First-principles data

tin(II) bromide iodide (SnIBr) (space group P4/nmm, no. 129) by PBE0 -> calculated smallest direct gap 3.032 eV
In2Al4NAs5 (space group P3m1, no. 156) by DFT (PBE) -> calculated band gap 0.00 eV
TiNi2Ag (space group Fm-3m, no. 225) by MACE-MPA-0 (machine-learned potential) (remark: doubtful: the cell is unstable against strain in DFT) -> elastic constant C11 129.2 GPa, elastic constant C12 149.1 GPa, elastic constant C44 66.35 GPa
ordered Zr0.5Ti0.5Ta2Si6 (space group P2, no. 3) by PET-MAD-S 1.6 (machine-learned potential) -> volume 14.5 Å³ per atom
Ca2CrO3F (space group P4/nmm) by PBE+U -> largest spin moment on one atom 2.830 μB
BaFe2HfO6 (space group R3, no. 146), biaxial ε∥ = +1%, (10-10) plane by DFT (PBE) -> volume 12.9 Å³ per atom
HfZr2N3 (space group P-3m1) by r2SCAN meta-GGA -> density of states within about 0.4 eV of the Fermi level 0.244 states/eV per atom
Pb3Zr2O7 (space group I4/mmm, no. 139) by DFT (PBE) -> volume 15.6 Å³ per atom
lithium ferrophosphate (LiFePO4) (space group Pnma, no. 62), biaxial ε∥ = -1%, (001) plane by r2SCAN meta-GGA (remark: not the ground state) -> net magnetic moment 0.57 μB per atom [measured: unstrained LiFePO4 (orthorhombic olivine, Pnma): saturation moment per atom = 0.6286 μB (single crystal, in a saturating field, 5 K, pulsed-field magnetization)]
ordered Sn0.5Ge0.5O2 (space group Cmmm, no. 65) by PET-MAD-S 1.6 (machine-learned potential) (remark: without LO-TO splitting) -> highest zone-center phonon frequency 803 cm⁻¹
Cu3TeS3Cl (space group R3m, no. 160), biaxial ε∥ = -0.5%, (11-20) plane by PW91 -> calculated band gap 0.68 eV
Mo4Ag (space group Fmmm, no. 69), uniaxially strained by -1.5% along [010] by DFT (PBE) -> density of states within about 0.2 eV of the Fermi level 0.646 states/eV per atom, energy relative to the unstrained cell 2.592 meV/atom, uniaxial stress, positive in tension -3.400 GPa
Li2MnCl4 (space group Fmmm), -1.5% biaxial strain in the (001) plane by MACE-MPA-0 (machine-learned potential) -> energy relative to the unstrained cell 1.915 meV/atom, mean in-plane stress, positive in tension -1.026 GPa
BaPbHf2O6 (space group P4/mmm, no. 123) by DFT-LDA -> bulk modulus 190 GPa
SnMgO2, sheet, +1.5% uniaxial strain along a shortest lattice vector by DFT (PBE) -> energy relative to the unstrained cell 0.734 meV/atom, uniaxial stress, positive in tension 0.441 N/m
Hf2Nb3 (space group Fmmm, no. 69), biaxial ε∥ = -0.75%, (100) plane by DFT-LDA -> density of states within about 0.2 eV of the Fermi level 1.597 states/eV per atom
cubic perovskite KMgF3 (space group Pm-3m), +0.5% biaxial strain in the (110) plane by DFT (PBE) -> volume 13.3 Å³ per atom [measured: unstrained KMgF3 (Pm-3m): volume = 12.67 Å³/atom (diffraction)]
LuZn3PAs2 (space group P-6m2, no. 187) by PBE0@PBE -> calculated band gap 2.24 eV
tetragonal chromium monoboride, sheared by +4.5% between the [110] and [001] axes by r2SCAN meta-GGA -> mean distance to the nearest neighbour 1.942 Å, shortest distance from B to its first shell of neighbours 1.756 Å, longest distance from B to its first shell of neighbours 1.790 Å
ordered WGe0.5Si0.5O4 (space group I-4, no. 82) by SevenNet-l3i5 (machine-learned potential) -> lowest optical phonon at the zone centre (negative if imaginary) 85.81 cm⁻¹
Sn5Si (space group P-3m1, no. 164) by DFT (PBEsol) -> shear modulus (Hill average) 22.92 GPa, Young's modulus (Hill average) 58.86 GPa, elastic constant C11 78.51 GPa, elastic constant C12 33.33 GPa, elastic constant C13 25.19 GPa, elastic constant C33 84.40 GPa
gallium monosulfide (GaS), two-dimensional crystal by HSE06@PBE -> ionization potential 6.77 eV
half-Heusler lithium zinc arsenide by rSCAN -> volume 17.2 Å³ per atom
InGaAlAs3 (space group P3m1, no. 156) by DFT (PBEsol) -> density 4.917 g/cm³, mean distance to the nearest neighbour 2.479 Å, lattice constant a 4.110 Å, lattice constant c 10.07 Å, mean distance from the As site to its 4 nearest neighbours 2.519 Å